Q: What does HSE give for Cu2CdSnTeS3 (Cm, #8)?
A: The computed electronic band gap is 0.84 eV.

Q: What does HSEsol give for Cs2RbTe3 (C2/m)?
A: The computed electronic band gap is 0.00 eV.

Q: What does HSE give for barium holmium tantalate (I4/m, #87) (remark: 4f levels left out)?
A: The computed electronic band gap is 5.05 eV.

Task: estimate the HSE result for gallium sesquisulfide (Imm2, #44).
Answer: computed electronic band gap 2.56 eV
Experiment gives Ga2S3 (Cc) a band gap of 3.2 eV.

Q: What does HSE give for BaCaTi2O6 (Amm2, #38)?
A: The computed electronic band gap is 3.78 eV.

Task: estimate the HSE06+D3 result for OI-hafnium dioxide.
Answer: computed electronic band gap 6.05 eV
As measured, HfO2 (amorphous) has a band gap of 5.7 eV (electron energy loss spectroscopy).

Task: estimate the HSE06+D3 result for Cu2MgSiS4 (I-42m).
Answer: computed electronic band gap 3.16 eV
When Cu2MgSiS4 (Pmn21) is measured, the band gap is 3.2 eV (powder, UV/Vis/NIR diffuse reflectance).

Task: estimate the HSE result for ErCu3S3 (R-3, #148) (remark: 4f levels left out).
Answer: computed electronic band gap 2.32 eV

Task: estimate the HSE06+D3 result for CdIn2SiAs4 (I-42m, #121).
Answer: computed electronic band gap 1.18 eV

Q: What does DD-RSH-CAM with spin-orbit coupling give for Na3TeF (Pm-3m, #221)?
A: The computed electronic band gap is 4.19 eV.

Q: What does HSE give for orthorhombic calcium titanium oxide (Pnma, #62)?
A: The computed electronic band gap is 3.95 eV.
As measured, CaTiO3 (Pnma) has a band gap of 3.62 eV.

Q: What does r2SCAN+rVV10 give for Na2PdP (Cmcm, #63)?
A: The computed electronic band gap is 0.00 eV.

Task: estimate the G0W0 with spin-orbit coupling result for BaLa4Ti4O15 (P3c1, #158).
Answer: computed electronic band gap 4.94 eV
When BaLa4Ti4O15 (P-3c1) is measured, the band gap is 3.85 eV (powder, diffuse reflectance onset).

Task: estimate the HSE06+D3 result for In2Se5 (C2/c, #15).
Answer: computed electronic band gap 1.90 eV

Task: estimate the HSEsol result for InGa2AlO6 (Pna21, #33).
Answer: computed electronic band gap 4.30 eV

Q: What does r²SCAN give for Ho2MgFe3 (R-3m, #166) (remark: 4f levels left out)?
A: The computed electronic band gap is 0.00 eV.